{"compound": "orthorhombic CaIn4Pb5", "space_group": "Cmmm", "method": "r2SCAN", "cell volume per atom [Å3/atom]": 28.9}
{"compound": "cubic DyMgPdAg(210) surface", "space_group": "F-43m", "method": "r2SCAN", "workfunction [eV]": 3.56}
{"compound": "orthorhombic Hf2ZrN4", "space_group": "Cmcm", "method": "HSE06", "cell volume per atom [Å3/atom]": 11.9}
{"compound": "cubic LaRu4P12", "space_group": "Im-3", "method": "r2SCAN", "cell volume per atom [Å3/atom]": 15.5}
{"compound": "NaSrCaGeN3", "space_group": "C2/m", "system": "gap: G0W0, wavelength: 193, period: 100, width: 30, height: 150", "method": "Meep, on r²SCAN with the gap of G0W0@r²SCAN", "extinction ratio of the wire grid at 193 nm [dB]": 42.4, "193 nm transmittance as a wire-grid polarizer [%]": 26}
{"compound": "rhombohedral manganese bismuth telluride", "space_group": "R-3m", "experiment": "volume = 31.69 Å³/atom (diffraction)", "method": "r²SCAN+rVV10", "cell volume per atom [Å3/atom]": 31.9}
{"compound": "Ba5Sn3", "space_group": "I4/mcm", "system": "(101) surface", "method": "r2SCAN", "remark": "perhaps lowered by a distortion", "specific surface energy [J/m²]": 0.52}
{"compound": "cubic Nb2Ru6B", "space_group": "Fm-3m", "system": "spin-orbit: if heavy", "method": "r2SCAN", "α²F-weighted log-average phonon energy from r2SCAN, including any correction for SOC [meV]": 21.3, "clean-limit London penetration depth (r2SCAN, with any spin-orbit correction) [nm]": 47, "r2SCAN superconducting coherence length in the clean limit, including any spin-orbit correction [nm]": 655, "relative spread of the superconducting gap over the Fermi surface (r2SCAN, with any SOC correction) [%]": 99, "λ × mean-squared phonon energy from r2SCAN (SOC correction included, if any) [meV²]": 296}
{"compound": "cubic ordered Sr0.25Ca0.75Cl2", "space_group": "Pm-3m", "method": "r2SCAN", "calculated band-gap energy [eV]": 5.41}
{"compound": "monoclinic CdSe2O5", "space_group": "C2/c", "method": "HSE06", "calculated band-gap energy [eV]": 4.63}
{"compound": "trigonal GaSeCl", "space_group": "P-3m1", "experiment": "GaSeCl (phase not stated): density = 3.54 g/cm³", "method": "HSE06+D3", "calculated smallest valence-to-conduction band separation at the same k-point [eV]": 3.27, "density [g cm⁻³]": 3.99}
{"compound": "orthorhombic strontium gallate", "space_group": "Pnma", "experiment": "SrGa2O4 (phase not stated): optical gap = 4.7 eV (optical absorption)", "method": "HSE06", "calculated smallest valence-to-conduction band separation at the same k-point [eV]": 4.68, "calculated band gap with SOC [eV]": 4.68}
{"compound": "tetragonal ScGaAl2", "space_group": "P4/mmm", "system": "spin-orbit: if heavy", "method": "phonons alone in r²SCAN, at 300 K", "ρ_ph(300 K) [μΩ·cm]": 7.67, "conduction-electron mean free path at 300 K calculated with r2SCAN plus any correction for spin-orbit interaction [nm]": 18.3}
{"compound": "cubic ScNiZnAl", "space_group": "F-43m", "method": "r2SCAN", "ΔH_f [eV per atom]": -0.50}
{"compound": "trigonal ZnGa4Se5", "space_group": "P-3m1", "method": "HSE06+D3", "calculated band-gap energy [eV]": 1.57}
{"compound": "trigonal Si16C17", "space_group": "P31m", "method": "r2SCAN", "electronic part of the relative permittivity at the r²SCAN level": 6.66}
{"compound": "cubic ordered Ba0.25Sr0.75MnO3", "space_group": "Im-3m", "method": "r²SCAN+U, with PBEsol+U's ε∞", "maximum phonon frequency ω_max at Γ (with NAC) [cm⁻¹]": 730, "greatest of the three principal refractive indices": 3.48}
{"compound": "monoclinic BiCuO2", "space_group": "P21/m", "method": "DD-RSH-CAM with spin-orbit coupling", "calculated band-gap energy [eV]": 2.49}
{"compound": "monoclinic RhGa6", "space_group": "C2/c", "method": "r2SCAN", "density [g cm⁻³]": 7.38, "cohesive energy E_c [eV per atom]": 3.44, "N(E_F) [per eV per atom]": 0.273}
{"compound": "rhombohedral Li3Zr4Ni4In3Pb", "space_group": "R3m", "method": "HSE06", "net magnetic moment μ [Bohr magnetons per atom]": 0.00}
{"compound": "tetragonal CaLaAg2O4(102) surface", "space_group": "P4/mmm", "method": "r2SCAN", "specific surface energy [J/m²]": 0.42}
{"compound": "MgTiSb2O8", "space_group": "Cmmm", "system": "temperature: 300, grain: 20", "method": "Boltzmann equation in the hybrid HSE06", "average lattice thermal conductivity at 300 K from the Boltzmann transport equation (HSE06) [W/mK]": 22.68, "lattice thermal conductivity along the least conductive direction at 300 K (BTE, HSE06) [W/mK]": 15.67, "lattice thermal conductivity anisotropy ratio κ_max/κ_min at 300 K (BTE, HSE06)": 1.80, "average phonon linewidth as a percentage of frequency at 300 K from a BTE calculation at the HSE06 level [%]": 1.17, "HSE06 BTE fraction of phonon thermal conductivity arising from intermode tunneling at 300 K [%]": 2.07, "average lattice thermal conductivity at 300 K for a grain size of 20 nm (HSE06) [W/mK]": 7}
{"compound": "tetragonal Ta2WSb(221) surface", "space_group": "P42/mmc", "method": "r²SCAN+rVV10", "specific surface energy [J/m²]": 2.41}
{"compound": "orthorhombic MoRuIrB6", "space_group": "Ama2", "method": "r2SCAN", "cell volume per atom [Å3/atom]": 9.1}
{"compound": "rhombohedral Hf2B2C", "space_group": "R-3m", "method": "r2SCAN", "shear modulus of elasticity [GPa]": 222, "Young's modulus [GPa]": 513}
{"compound": "pyrochlore Y2Hf2O7", "space_group": "Fd-3m", "method": "r2SCAN", "cell volume per atom [Å3/atom]": 13.0}
{"compound": "monoclinic SrSnTe2", "space_group": "C2/m", "method": "r2SCAN", "calculated smallest valence-to-conduction band separation at the same k-point [eV]": 1.15, "calculated band gap with SOC [eV]": 0.96}
{"compound": "monoclinic BaNd2MnSeS4", "space_group": "C2/m", "method": "HSE06", "remark": "4f levels left out", "calculated band-gap energy [eV]": 1.98}
{"compound": "orthorhombic germanium monosulfide", "space_group": "Cmcm", "experiment": "GeS (orthorhombic, Pnma): formation enthalpy = -69 kJ/mol", "method": "r²SCAN+D4", "ΔH_f [eV per atom]": -0.27}
{"compound": "trigonal MgHf3TiTaCo5Sb6", "space_group": "P3m1", "system": "temperature: 300", "method": "Boltzmann equation in PET-MAD, on a structure that the potential relaxed and DFT didn't", "relative coherence contribution to the lattice thermal conductivity at 300 K (BTE, machine-learned potential) [%]": 3.85, "relative contribution of four-phonon processes to the scattering of heat-carrying modes at 300 K, from the Boltzmann transport equation with a machine-learned potential [%]": 4.0, "phonon mean free path at which the normalized cumulative κ_L reaches 0.5 (BTE with an MLFF, T = 300 K) [nm]": 40.8, "lattice contribution to the a-axis thermal conductivity at 300 K (MLFF + BTE) [W/mK]": 6.39, "κ_lat along the b axis at 300 K from the phonon Boltzmann equation with a machine-learned potential [W/mK]": 6.39, "κ_ph ∥ c (300 K, BTE, ML potential) [W/mK]": 1.83}
{"compound": "hexagonal CeOCl2(0001) surface", "space_group": "P63/mmc", "method": "r²SCAN+rVV10", "IP [eV]": 8.17}
{"compound": "cubic gallium nitride", "system": "temperature: 300, grain: 1", "experiment": "GaN (P63mc): thermal conductivity = 2 W/(cm K) (single crystal, 1e+18 carriers per cm³, along c, 298 K, n-type, laser flash)", "method": "r2SCAN", "κ_L along c at 300 K (r2SCAN-BTE) [W/mK]": 224.05}